CaCu₄Mn₃O₁₂ (No. 204)
functional: DFT-r2SCAN
volume per atom: 10 Å^3/atom

FeO₂Rb (No. 46)
functional: r2SCAN+U
E_form: -1.8 eV atom⁻¹

orthorhombic CsPbBr3 (Pnma)
functional: DFT-HSE06
calculated smallest direct gap: 3.82 eV

BaH₂ (No. 62)
functional: DFT-HSE06
calculated smallest direct gap: 4.43 eV

Br₂Gd₂N (No. 156)
functional: r2SCAN+rVV10
highest magnetic moment on any atom: 7.15 Bohr magnetons
magnetization: 1.51 T
abs((N_↑ − N_↓)/(N_↑ + N_↓)) at EF: 70 %
magnetic energy difference ΔE = E_other − EFM (lowest-energy other order): 0.0 meV per magnetic atom

MnNi₃ (No. 194)
functional: DFT-r2SCAN
E_form: -0.2 eV atom⁻¹

LuGeSbO6 (P312)
functional: DFT-HSE06
volume per atom: 12 Å^3/atom

Li₄O₄Pb (No. 63)
functional: DFT-HSE06
calculated smallest direct gap: 3.00 eV

KCuO (I4/mmm)
functional: r2SCAN+rVV10
density ρ: 3.43 g/cm³
energy above the lowest-energy combination of other phases: -59 meV per atom
crystal binding energy relative to isolated atoms: 3.73 eV atom⁻¹
observed: KCuO (KAgO type, I-4m2): density 3.27 g/cm³ (directly measured density)

CuLiMo₂Na₂O₈ (No. 12)
functional: DFT-r2SCAN
E_form: -2.0 eV atom⁻¹

Ni₇Yb₂ (No. 166)
functional: DFT-r2SCAN
E_form: -0.3 eV atom⁻¹

ZnTe (F-43m)
functional: DFT-r2SCAN
density ρ: 5.60 g/cm³
energy above the lowest-energy combination of other phases: -403 meV per atom
crystal binding energy relative to isolated atoms: 2.43 eV atom⁻¹
observed: density 5.636 g/cm³ (cubic, single crystal, 298 K), cohesive energy 2.28 eV per atom (printed per chemical bond, four bonds per atom pair)

I₆TiZr₂ (No. 2)
functional: r2SCAN+rVV10
highest magnetic moment on any atom: 0.80 Bohr magnetons
magnetization: 0.00 T
magnetic energy difference ΔE = E_other − EFM (lowest-energy other order): -161 meV per magnetic atom

FePd (No. 47), double counting: fixed, kelvin: 600
functional: PBEsol+DMFT at 600 K with a fixed double counting
relative DMFT spectral weight of the magnetic ions at the poorer gap edge (taken as 0 for no gap or a gap set by a wide band): 0.0 %

spinel CoO₄Rh₂
functional: r2SCAN+U
highest magnetic moment on any atom: 2.48 Bohr magnetons
magnetization: 0.00 T
magnetic energy difference ΔE = E_other − EFM (lowest-energy other order): -6 meV per magnetic atom
observed: ordered moment 3.11 μB (cubic spinel, for Co, 4 K, neutron powder diffraction)

ordered In₀.₅Al₀.₅P (No. 31)
functional: r2SCANh
E_form: -0.6 eV atom⁻¹

La4Cu2S3 (P-3m1)
functional: DFT-r2SCAN
net magnetization: 0.0 Bohr magnetons per atom

AsH₃O₄ (No. 1), non-spin-polarized
functional: r2SCAN+rVV10
E_form: -1.1 eV atom⁻¹
observed: AsH3O4 (phase not stated): formation enthalpy -900 kJ/mol (298 K)

Cl₄CoLi₂ (No. 65)
functional: r2SCAN+rVV10
highest magnetic moment on any atom: 2.60 Bohr magnetons
magnetization: 0.00 T
magnetic energy difference ΔE = E_other − EFM (lowest-energy other order): -3 meV per magnetic atom
observed: ordered moment 2.19 μB (for Co, in a crystal that orders only below 7 K, at 3.5 K, by neutron diffraction, on a powder), saturation moment per atom 0.34 μB (powder, in a saturating field, 2.5 K, SQUID magnetisation at 70 kOe)

Co₂O₅Rb₃ (No. 12), transition: Néel
functional: r2SCAN+U fit to orders, mean field
mean-field T_N from exchange constants fitted to magnetic orderings: 1215 K

zavaritskite (BiOF) (P4/nmm)
functional: an optimally tuned hybrid with spin-orbit coupling
calculated bandgap: 4.4 eV
observed: band gap 3.6 eV (direct)

CdAl2ThO6 (R32)
functional: DFT-r2SCAN
density ρ: 7.85 g/cm³
energy above the lowest-energy combination of other phases: 70 meV per atom
crystal binding energy relative to isolated atoms: 6.22 eV atom⁻¹

Cu₃KNa₂P₂ (No. 166)
functional: DFT-r2SCAN
calculated bandgap: 0.7 eV

AlNa₂NiO₄ (No. 2), double counting: following, kelvin: 600
functional: PBEsol+DMFT at 600 K
share of the density of states projected onto magnetic ions at the poorer edge of that gap: 46 %